trigonal Ru$_3$As$_2$ [P$\bar{3}$m1] by DFT-r2SCAN → atomic volume 15 Å³/atom
monoclinic ordered PbSe$_{0.8}$Te$_{0.2}$ [C2/m], ε_[001] = +1.5%, uniaxial by r2SCAN+rVV10 → theoretical E$_{gap}$ 0.6 eV
trigonal germanium monophosphide (GeP) [P$\bar{3}$m1] by sX-LDA → theoretical E$_{gap}$ 0.0 eV; vs expt.: GeP (C2/m): band gap 0.9 eV
tetragonal BiCa$_4$Te$_2$Cl [I4/mmm] by DFT-r2SCAN → heat of formation -1.8 eV/atom
cubic Cu$_3$AsSe$_4$ [P$\bar{4}$3m] by PET-OMAD-S (machine-learned potential) → longitudinal sound velocity v$_l$ (polycrystalline) 4.057 km s⁻¹, S-wave velocity of the polycrystalline material 1.788 km s⁻¹, Debye characteristic temperature from elastic data 217.9 K; vs expt.: Cu3AsSe4 (I-42m): longitudinal speed of sound 3.5 km/s (298 K, ultrasound), transverse speed of sound 2.1 km/s (298 K, ultrasound); Cu3AsSe4 (sphalerite, F-43m): Debye temperature 169 K
rhombohedral Hg$_2$Mg$_3$SSe$_4$ [R3m] by DFT (LDA) (remark: doubtful: it includes the strain energy of another functional's geometry) → heat of formation -0.8 eV/atom
orthorhombic K$_3$Cs$_2$ClI$_4$ [Immm] by DFT-PBEsol → effective mass of electrons 0.35 m0
BaSrPdSi [R3m] by DFT-r2SCAN → theoretical E$_{gap}$ 0.0 eV